Calculated properties

Crystal, Symmetry, Case, Theory, Remark, Result, expt.
MnPd4Pt, #12, +1% biaxial strain in the (001) plane, PBEsol, -, unit-cell edge length a 4.786 Å; b 8.276 Å; c lattice constant 4.708 Å; ρ 12.79 g/cm3; mean NN distance 2.723 Å; shortest bond length from Pt to its first coordination sphere 2.724 Å, -
MgPb2Te4Zn, #47, -, LDA, -, average DOS within approximately ±0.2 eV of the Fermi level 0.254 states/eV per atom, -
Ru2NiAgAl6, Amm2, -, BEEF-vdW, -, calculated band gap 0.00 eV, -
Bi2O4Zn, #12, -, r2SCAN, -, ΔHf -1.21 eV atom⁻¹, -
cotunnite HfO2, -, -1.5% biaxial strain in the (001) plane, r2SCAN, -, mh* (harmonic average over directions) 1.004 m₀; strain-induced change in total energy 7.043 meV/atom; ⟨σ∥⟩ (tension positive) -7.535 GPa, -
Cl6HgMnNa2, #146, spins ferromagnetic, r2SCAN, -, largest single-site spin moment (m_max) 4.512 μ_B, -
MnTaV6, #65, -, r2SCAN, -, calculated band gap 0.00 eV, -
Li3In2, R-3m, "+1% biaxial strain in the (0001) plane, other dimensions held", r2SCAN, -, mean NN distance 2.851 Å; distance from lithium to the furthest atom in its first coordination sphere 3.323 Å, -
LaRbSe2, #166, -, PBEsol, -, static relative permittivity 12.5, -
Ag2GaLa4Zn, #160, R3m order with 75% unlike pairs, PBEsol, -, average DOS within approximately ±0.4 eV of the Fermi level 0.994 states/eV per atom; total energy with respect to the R-3m configuration with 100% unlike-atom pairs -6.093 meV/atom, -
AgH4C2N3S2, #14, -, rVV10, -, unit-cell edge length a 4.366 Å; b 16.54 Å; c lattice constant 9.151 Å; ρ 2.602 g/cm3; mean NN distance 1.312 Å; β angle of the conventional unit cell 110.8 deg, "a = 4.02 Å (crystal structure determination, on the paper's own axes)"
AlBr4Cu, #82, -, AM05, without LO-TO splitting, ω_max(Γ) 383 cm^-1, -
Au5Sn, #10, -, HSE06, doubtful, compression modulus 121 GPa, -
Mo5S2Se4Te4, #156, -, PBEsol+DMFT, -, calculated band gap 0.00 eV, -
NbS, #109, -, PBEsol, -, elastic-constant Debye temperature TD 526.1 K, -
Co2Cu3Zr3, #189, -, MS1, -, average DOS within approximately ±0.2 eV of the Fermi level 0.895 states/eV per atom, -